Calculated properties

compound, symmetry, expt., theory, B0 [GPa]
Ga4RuNi3La2, No. 115, -, r2SCAN meta-GGA, 112
Mn3Ta, No. 156, -, r2SCAN meta-GGA, 107
Hf4AlN2S, No. 187, -, r2SCAN meta-GGA, 177
Fe3Mn2Ge, No. 141, -, r2SCAN meta-GGA, 136
IrMgO4, No. 14, -, r2SCAN meta-GGA, 167
AlHf3O, No. 63, -, r2SCAN meta-GGA, 159
V2Sc2Ge2C, No. 139, -, r2SCAN meta-GGA, 121
Al4ZnSc5, No. 123, -, r2SCAN meta-GGA, 82
CrRb3F6, No. 225, -, r²SCAN+U, 40
Al2Ni5Ge, No. 139, -, r2SCAN meta-GGA, 190
Rh2SbTe2, No. 194, -, r²SCAN+rVV10, 74
PtPdNb2, No. 65, -, r2SCAN meta-GGA, 227
CrSbS3, P21/m, -, r²SCAN+rVV10, 39
MnRu3Al2, Cmmm, -, r2SCAN meta-GGA, 216
Fe2CaO4, No. 63, "Fe2CaO4 (Pnma): bulk modulus = 159 GPa (single crystal, single-crystal X-ray diffraction under pressure)", r²SCAN+U, 178
Ca4P6N12S, No. 217, -, r2SCAN meta-GGA, 148
Pd4Zr3Sb4, No. 6, -, r2SCAN meta-GGA, 113
V2PbO6, No. 12, V2PbO6 (Pnma): bulk modulus = 86.1 GPa (synchrotron powder X-ray diffraction under pressure in neon), r²SCAN+rVV10, 49
CdI3, C2, -, r²SCAN+rVV10, 10
Al5Co4Cr, No. 123, -, r2SCAN meta-GGA, 150
GaSc4AsSe2, No. 10, -, r2SCAN meta-GGA, 81
Rh7La4P6, No. 229, -, r2SCAN meta-GGA, 128
ZnGaAl6, P4/mmm, -, r2SCAN meta-GGA, 86
Ca2Pd3GaAl4, P-4m2, -, r2SCAN meta-GGA, 87
Te2SO4F6, P212121, -, r2SCAN meta-GGA, 14
Ba4S3, No. 166, -, r²SCAN+rVV10, 30
ZnRhSc3, No. 63, -, r2SCAN meta-GGA, 87
CuHg2AlTe4, Pmn21, -, r²SCAN+rVV10, 49
LiNa2Sb, No. 194, -, r²SCAN+rVV10, 25
Hf6ON, No. 163, -, r2SCAN meta-GGA, 159
La3SnSb, Cmmm, -, r²SCAN+rVV10, 54
Al4Cu2Rh, No. 65, -, r2SCAN meta-GGA, 142